Simulation summary

Within DFT-r2SCAN, Cr4GaTe8 (space group #216) is found to have a net spin moment of 0.86 μB/atom. Within perturbation theory (r2SCAN), Ag2ZnSiTe4 (space group I-4) is found to have an electronic relative permittivity ε_el provided to AMSET of 9.3. Within DFT-r2SCAN, CoGa(012) (space group #4) is found to have a surface energy σ of 1.59 J m-2. Within DFT-r2SCAN, AlBeTa4(221) (space group #124) is found to have a work function φ of 4.19 eV. BeTe4Zn3 (space group #215) was studied in r2SCAN's bands fitted to HSE06's (with spin-orbit coupling), where its HSE06 band gap of the underlying bands, including spin–orbit coupling equals 2.47 eV. scheelite-type AgO4Tc(123) was studied in DFT-r2SCAN, where its surface energy σ equals 0.27 J m-2. As measured, CdGeP2 (I-42d) has a thermal conductivity of 11 W/(m K) (300 K). Within Boltzmann equation in r2SCAN+rVV10, chalcopyrite CdGeP2 (space group #122) is found to have a ratio of coherence conductivity κ_c to total lattice thermal conductivity κ_L at 300 K (BTE with the r2SCAN functional) of 1.00 %, a ratio of maximum to minimum directional lattice thermal conductivity at 300 K from the Boltzmann transport equation with the r2SCAN functional of 1.03, a lattice thermal conductivity along the least conductive direction at 300 K (BTE, r2SCAN) of 13.70 W m⁻¹ K⁻¹, a ⟨Γ/ω⟩ (phonon BTE, r2SCAN, 300 K) of 0.67 % and a mean phonon thermal conductivity κ_ph at 300 K calculated using r2SCAN with van der Waals corrections of 14.0 W m⁻¹ K⁻¹. Within r2SCAN+rVV10, Bi3SbSe6(11-20) (space group #160) is found to have a surface energy σ of 0.56 J m-2. Within r2SCAN+rVV10, Bi2GeSe4 (space group #160) is found to have a formation energy per atom of -0.34 eV per atom. C3Ho10Pb4 (space group #139) was studied in Meep, on r2SCAN, where its extinction ratio of the wire-grid polariser at a wavelength of 193 nm equals 10.7 dB and its transmittance of the wire-grid polariser at a wavelength of 193 nm equals 26 %. Within DFT-r2SCAN, GaSc4Te (space group #62) is found to have a V/N of 22.3 A^3/atom. Mg4V2O9 (space group P-3c1) was studied in Boltzmann equation in the hybrid HSE06, where its κ_C/(κ_P + κ_C) at 300 K (phonon BTE, HSE06) equals 19.05 %, its lattice thermal conductivity anisotropy ratio κ_max/κ_min at 300 K (BTE, HSE06) equals 1.19, its HSE06 Boltzmann-transport lattice thermal conductivity κ_l along the poorest-conducting direction at 300 K equals 4.56 W m⁻¹ K⁻¹, its mean relative phonon linewidth at 300 K (HSE06) equals 2.9 % and its directionally averaged HSE06 κ_L at 300 K equals 4.85 W m⁻¹ K⁻¹. Experimentally, Cu2MgSiS4 (Pmn21) has an optical gap of 3.2 eV (at an unstated temperature, by diffuse reflectance). Cu2MgSiS4 (space group I-42m) was studied in DFT-HSE06, where its calculated smallest direct band-gap energy E_g,dir equals 3.02 eV. Within r2SCAN+rVV10, Mg4ZrN4 (space group P-1) is found to have a modulus of rigidity (G) of 57 GPa and an E of 146 GPa. Within HSEsol, Al2SbP (space group P-4m2) (remark: without LO-TO splitting) is found to have a highest optical phonon frequency at Γ of 397 cm-1. Within r2SCAN+U, Ca2NiO6Te (space group #14) is found to have a net spin moment of 0.00 μB/atom. CuGa3Ti5 (space group #193) was studied in r2SCAN, for the best-conducting or the mean polarisation (remark: above a zero of ε1 at 1.07 eV that is too damped to count), where its lowest plasmon energy (best-conducting or mean polarization) equals 17.12 eV. CaCu5(10-10) (space group #191) was studied in DFT-r2SCAN, where its surface energy σ equals 1.27 J m-2. Within DFT-r2SCAN, HoWC2 (space group Pnma) is found to have a resistivity–mean free path product of 21.6 10⁻¹⁶ Ω m², a minimum ρλ over the transport axes of 16.9 10⁻¹⁶ Ω m², a worst-axis ρλ product of 32.0 10⁻¹⁶ Ω m² and a current spin polarization P (majority minus minority) of 0.00 %. Within r2SCAN, harmonic, FeB-type HfSi is found to have an ω_max (r2SCAN) of 420 cm-1, a minimum r2SCAN phonon frequency at cell-doubling zone-boundary points (negative if imaginary) of 74 cm-1 and a first phonon bandgap edge ratio f_upper/f_lower from r2SCAN (1 when no gap exists) of 1.89. In experiments on LaTaO4 (P21/c), the highest zone-centre phonon is 832 cm⁻¹ (polycrystal, 97.5% dense, infrared reflectivity fit). Within DFT-HSE06, monoclinic LaTaO4 (space group P21/c) (remark: without LO-TO splitting) is found to have a highest optical phonon frequency at Γ of 880 cm-1. Ni3Pd4(111) (space group #12) was studied in DFT-r2SCAN, where its work function φ equals 4.65 eV. Within r2SCAN, with HSE06's ε∞, AlO6Ta2 (space group #136) is found to have a maximum phonon frequency ω_max at Γ (with NAC) of 845 cm-1. F7KSc2 (space group #65) was studied in HSE06 with independent particles, where its Abbe value based on the HSE06 electronic structure equals 84.2, its electronic dielectric constant ε_∞ (HSE06, IPA) equals 2.15 and its HSE06 absorption coefficient at 193 nm equals 0 per μm.